First-principles data

SrHgSn (P6_3mc) by r2SCAN → bulk modulus 37 GPa
LiTl2Br6 (P-1) by r2SCAN+rVV10 → magnetic moment 0.00 μB/atom
ordered Cs0.75Li0.25Pb (R3m) by HSE06 → calculated least direct gap 1.17 eV
EuPtSb (Pnma) by r2SCAN → formation energy -1.14 eV/atom
half-Heusler LiCdSb by the RPA on formation and cohesion (on PBEsol's orbitals) → formation energy by the RPA -0.45 eV per atom, cohesive energy by the RPA 2.15 eV per atom
Mn2Co3NiSi2 (Pn-3m), double counting: fixed, kelvin: 600 by PBEsol+DMFT at 600 K with a fixed double counting → magnetic ions' share of the states at the poorer edge of the gap by DMFT, taken as 0 if there is no gap or a wide band sets it 0.0 %
LiTaW2B6 (P-1) by PBE → volume 9.4 Å³/atom
Zr2CrH6 (I4/mmm) by r2SCAN → formation energy -0.42 eV/atom
AcCoO3 (Imma), double counting: following, kelvin: 600 by PBEsol+DMFT at 600 K → magnetic ions' share of the states at the poorer edge of that gap 0.0 %
CsCdP (P4/nmm) by PBE → volume 31.3 Å³/atom
ZrP2S6 (P4_2/m) by r2SCAN+D4 → volume 23.8 Å³/atom
NiVF6 (R-3) by r2SCAN+rVV10 → calculated least direct gap 0.91 eV
ThNi2B2C (I4/mmm) by r2SCAN → density 9.26 g/cm³, cohesive energy 6.39 eV/atom, states at Fermi level 0.54 per eV per atom
Co2(AsO4)F (I4_1/amd) by r2SCAN+rVV10 → formation energy -1.52 eV/atom
LiRuWO6 (P-421m) by r2SCAN+U → formation energy -1.83 eV/atom
Mn2RuBr7 (C2/m) by r2SCAN → largest atomic moment 4.46 μB, magnetisation 0.00 T, lead of parallel spins over the best other order -8 meV per magnetic atom
Gd2Pd2Tl (P4/mbm) by r2SCAN → bulk modulus 87 GPa
LiRhTiO4 (Imma) by r2SCAN → density 4.98 g/cm³, energy above competing phases -3 meV/atom, cohesive energy 5.55 eV/atom [experiment: LiRhTiO4 (spinel, Fd-3m): density = 4.94 g/cm³ (X-ray)]
LuY2Pd3Bi3 (I-4m2) by HSE06 → calculated band gap 0.11 eV
MgReO4 (P2/c) by r2SCAN → volume 10.9 Å³/atom
SrMg2Br6 (R-3) by HSE06+D3 → volume 28.6 Å³/atom
β-MoO3, NSP calculation by r2SCAN+U → formation energy -1.90 eV/atom [experiment: MoO3 (Pnma): formation enthalpy = -756 kJ/mol (298 K)]
AgScP2Se6 (P-31c) by HSEsol → magnetic moment 0.00 μB/atom
CrB-type TaB by PBE → bulk modulus 287 GPa [experiment: bulk modulus = 302 GPa (compression measurement)]
RbScSiO4 (R-3) by r2SCAN → formation energy -3.08 eV/atom
Ba2LaO2(AsO4) (Amm2) by HSE06 → calculated band gap 4.44 eV
RbTlBr3 (C2/m) by r2SCAN+rVV10 → volume 32.7 Å³/atom
CsAg3S2 (C2/m) by PBE → formation energy -0.40 eV/atom
CuGaBr4 (I-4) by PBE → density 3.74 g/cm³, energy above competing phases -38 meV/atom, cohesive energy 2.62 eV/atom
Li4FeO5 (I4/m) by r2SCAN+U → largest atomic moment 2.81 μB, magnetisation 0.64 T, size of the spin polarisation at Fermi level 81 %, lead of parallel spins over the best other order 31.3 meV per magnetic atom
LaCoAl3 (I4mm), NSP calculation by r2SCAN → bulk modulus 89 GPa
Ni2Se3 (Cmc2_1) by r2SCAN → formation energy -0.28 eV/atom